Simulation summary

According to DFT (r2SCAN), MnK<sub>2</sub>Cl<sub>2</sub>F<sub>4</sub> (No. 139) has a magnetic moment of 0.33 μ_B/atom.

According to DFT (r2SCAN), L12 Sn<sub>3</sub>La (No. 221) has an E<sub>form</sub> of -0.56 eV atom⁻¹. When Sn3La (Pm-3m) is measured, the formation enthalpy is -253.6 kJ/mol.

According to r²SCAN+rVV10, YAsOCl (P-3m1) has a magnetic moment of 0.00 μ_B/atom.

According to RPBE against the same mixture, Mo<sub>20</sub>La<sub>3</sub>Na<sub>3</sub>S<sub>46</sub> (No. 1) (compare: mixture) has a RPBE reaction energy for formation from the competing phases of 29 meV per atom.

According to DFT (r2SCAN), AlMnF<sub>5</sub> (No. 63) has a magnetic moment of 0.00 μ_B/atom.

According to DFT (PBE), TiTa2Ru3 (P-3m1) has a calculated density of 12.69 g/cm³, an E<sub>compound</sub> − E<sub>competing</sub> phases of 14 meV per atom, an atomisation energy per atom of 7.42 eV atom⁻¹ and a DOS at E<sub>F</sub> of 1.32 per eV per atom.

According to DFT (r2SCAN), Pb<sub>2</sub>OIF (No. 67) has an E<sub>form</sub> of -1.58 eV atom⁻¹.

According to DFT (PBE), TiScC<sub>2</sub> (No. 166) has a computed bandgap energy of 0.00 eV.

At the r²SCAN+rVV10 level, PtZnTe<sub>2</sub>Br<sub>2</sub> (No. 156) shows a calculated density of 6.88 g/cm³, an E<sub>compound</sub> − E<sub>competing</sub> phases of 62 meV per atom and an atomisation energy per atom of 3.29 eV atom⁻¹.

According to DFT (r2SCAN), TiRhLiO<sub>4</sub> (No. 74) has a magnetic moment of 0.00 μ_B/atom.

According to hybrid DFT (HSE06), ZnCuBS<sub>3</sub> (No. 9) has a computed minimum direct band gap of 3.52 eV.

According to DFT (r2SCAN), YLuO<sub>3</sub> (No. 8) has an E<sub>form</sub> of -3.83 eV atom⁻¹.

According to DFT (r2SCAN), Cd<sub>2</sub>P<sub>2</sub>O<sub>7</sub> (No. 162) has a magnetic moment of 0.00 μ_B/atom.

At the DFT (PBE) level, neodymium rhodium silicide (NdRh2Si2) (I4/mmm, #139) shows a calculated density of 7.86 g/cm³, an E<sub>compound</sub> − E<sub>competing</sub> phases of -80 meV per atom and a DOS at E<sub>F</sub> of 0.52 per eV per atom.

At the r²SCAN+U level, FeMnLaSrO<sub>6</sub> (No. 146) shows an E<sub>form</sub> of -2.72 eV atom⁻¹.

According to DFT (r2SCAN), Co<sub>4</sub>CaKAs<sub>4</sub> (No. 123) has a maximum local magnetic moment of 0.94 Bohr magnetons, a μ<sub>0M</sub> of 0.00 T, an absolute spin polarisation at the Fermi level of 0.0 % and an energy by which FM order is favored over the best competing order of -26 meV per magnetic atom.

At the r²SCAN+rVV10 level, ordered Ga<sub>0.25</sub>Al<sub>0.75</sub>As (No. 121) shows a cell volume per atom of 22.7 Å³/atom.

According to r²SCAN+rVV10, MoP3S2 (P-3m1) has a frequency of the softest optical mode at the Brillouin-zone center of 18 1/cm and a highest zone-centre vibrational frequency including the LO shift of 559 1/cm.

According to HSE06+D3, chalcopyrite MnGeP<sub>2</sub> has a cell volume per atom of 20.2 Å³/atom.

According to DFT (r2SCAN), IrNi<sub>9</sub>Zr<sub>2</sub> (No. 115) has a calculated density of 10.05 g/cm³, an E<sub>compound</sub> − E<sub>competing</sub> phases of 0 meV per atom, an atomisation energy per atom of 5.37 eV atom⁻¹ and a DOS at E<sub>F</sub> of 0.59 per eV per atom.

At the DFT (PBE) level, monoclinic ZrO<sub>2</sub> shows a computed minimum direct band gap of 3.69 eV. Measurements on it find a smallest direct gap of 5.3 eV (monoclinic, electron energy loss spectroscopy).

According to DFT (r2SCAN), hcp PtH has a magnetic moment of 0.00 μ_B/atom.

At the hybrid DFT (HSE06) level, CaPdF4 (I4/mcm) shows an E<sub>form</sub> of -2.75 eV atom⁻¹.

At the DFT (PBE) level, UN (Fm-3m) shows a calculated density of 14.50 g/cm³, an E<sub>compound</sub> − E<sub>competing</sub> phases of -156 meV per atom, an atomisation energy per atom of 7.06 eV atom⁻¹ and a DOS at E<sub>F</sub> of 1.90 per eV per atom. Experimentally, UN (Fm-3m) has a density of 14.31 g/cm³ (NaCl type, X-ray) and a cohesive energy of 6.68 eV per atom (cubic, atomization enthalpy at 298 K, thermochemical cycle).